Simulation summary

According to r²SCAN+rVV10, Br3 Ge1 K1 [R3c, no. 161] has an atomic volume of 33.8 Å³ per atom. According to DFT-PBE, L12 La₃In(100) surface [Pm3̄m, no. 221] has a surface energy per unit area of 0.79 J m⁻². According to VASP (PBEsol), GaAs, doped with 10^19.91 cm⁻³ Zn, grown at 900 °C with anion share 0.6 and 10^−3 bar of hydrogen, annealed at 350 °C has a log10 of the hole concentration in cm⁻³ of 19.91, a thermal ionisation energy of the acceptor of 0.0212 eV, a log10 of the compensating charge concentration in cm⁻³ of 15.33 and a supersaturation in energy terms of -0.544 eV. According to DFT-PBEsol, ⅔ NC + ⅓ P on the C face of 3C-SiC(111) at +2.5% strain (remark: counted from the hydrogen-terminated face) has a Δ(surface stress) of -5.19 N/m. According to our DFT code (PBE-D3), BCl₃ at a process temperature of 100 °C has an E_saddle (oxide) of 0.21 eV, a reaction energy (oxide surface) of -0.57 eV and a common logarithm of the selectivity for the oxide surface of -4.45. According to VASP (PBE+U), C in Al9Ga27N36 has a defect level position above Ev of 1.055 eV, a hole capture barrier of 0.251 eV and a temperature of the DLTS peak maximum of 488 K. According to DFT-HSE06, Al4 Hf3 S12 [C2/m, no. 12] has a calculated band-gap energy of 1.98 eV. According to VASP (PBE+U), GaN doped with carbon has a defect level position above Ev of 0.8810 eV, a hole capture barrier of 0.205 eV and a temperature of the DLTS peak maximum of 402 K. At the DFT-r2SCAN level, Ba1 N2 O2 Si2 [Cmc2₁, no. 36] shows a formation energy of -2.29 eV per atom. According to DFT-r2SCAN, As2 O5 [C2/c, no. 15] has a calculated minimum direct band gap of 3.06 eV. At the DFT-r2SCAN level, B4 Cr3 V1 [Cm, no. 8] shows a maximum magnetic moment on an individual atom of 0.91 μ_B, a μ0M of 0.00 T, an abs(P(EF)) of 0.0 % and an energy of the lowest non-ferromagnetic order relative to the ferromagnetic state of -8 meV per magnetic atom. At the DFT-HSE06 level, O6 Re1 Ta1 [P2₁, no. 4] shows a calculated minimum direct band gap of 2.32 eV. At the DFT-r2SCAN level, La4 N1 Ni1 [Cmc2₁, no. 36] shows a total magnetic moment per atom of 0.13 μB per atom. At the DFT-r2SCAN level, LaNi2Al3 [Cmcm] shows a formation energy of -0.65 eV per atom. According to vdW-DF3-opt2, B2 O6 Pb2 Zn1 [R3̄, no. 148] has an atomic volume of 14.3 Å³ per atom. At the PET-MAD, on structures that it relaxed and DFT didn't level, Li1 Os3 Si3 Ti2(011) surface [Amm2, no. 38] (remark: on the Ti side of (011), nearest to Si and Ti) shows a ΔE‡(N₂* dissociation, MLIP//MLIP) of 0.56 eV, a transition-state energy for N₂ dissociation (MLIP energies and geometries) of -0.83 eV and a MLIP energy of adjacent coadsorbed N₂ fragments (MLIP-relaxed structures) of -2.54 eV. At the DFT-PBE level, inverse perovskite Ti₃InN(211) surface shows a surface energy per unit area of 1.94 J m⁻². At the r²SCAN+U, scaled to measurement level, Sr3Ga3TaSi2O14 [P321] shows a Mn⁴⁺ ²E emission energy (r2SCAN+U) of 1.85 eV. At the DFT-r2SCAN level, the (10-12) surface of LaThN2 [P63/mmc] shows an electron work function of 2.49 eV. At the DFT code (PBEsol) level, Si: silicon with 1 B and 1 C added, in charge state +1, structure 4c7b35 shows a relative energy (starting structure = 0) of -0.40 eV. According to DFT-HSE06, layered perovskite K₂NiF₄ has a calculated band-gap energy of 6.37 eV. At the DFT-r2SCAN level, a He interstitial defect in C1 Ti1 Zr1 [F4̄3m, no. 216] shows a binding energy for single-He insertion of -1.75 eV, a change in cell volume induced by one extra helium atom of 2.7 Å3 and a He-induced change in net cell magnetic moment (one atom added) of 0.00 μ_B. According to our DFT code (PBEsol), HfO2: polar orthorhombic HfO2 with 1 Al added, and 1 Hf and 2 O removed, in charge state +1, structure b28b29 has a relative energy (starting structure = 0) of 0.02 eV. According to DFT-PBE, Co1 La1 Si1 [P4/nmm, no. 129] has a total magnetic moment per atom of 0.11 μB per atom. At the DFT-HSE06 level, Be1 Cu1 I1 Se1 [P4̄m2, no. 115] shows a calculated minimum direct band gap of 2.53 eV. At the r²SCAN+rVV10 level, Cs1 Er1 Se3 Zn1 [Cmcm, no. 63] (remark: 4f moments left out) shows a total magnetic moment per atom of 0.00 μB per atom. According to DFT-PBEsol, PrFeSi [P4/nmm] has a formation energy of -0.60 eV per atom. At the DD-r²SCANH with spin-orbit coupling level, Cl1 O2 Ta1 [Cmcm, no. 63] shows a calculated band-gap energy of 4.28 eV. According to DFT-r2SCAN, NaCl-type NpBi has a maximum magnetic moment on an individual atom of 3.86 μ_B and an abs(P(EF)) of 77 %. Experimentally, it has an ordered moment of 2.48 μB (for Np, neutron diffraction). According to DFT-r2SCAN, Al2 Cu1 Ni1 [Fm3̄m, no. 225] has a total magnetic moment per atom of 0.00 μB per atom. At the DFT-r2SCAN level, HoNi2Si2 [I4/mmm] (remark: 4f moments left out) shows a total magnetic moment per atom of 0.00 μB per atom. At the DFT-r2SCAN level, La2 Li1 Rh2(100) surface [P4/mbm, no. 127] (alt. termination) shows an electron work function of 2.49 eV.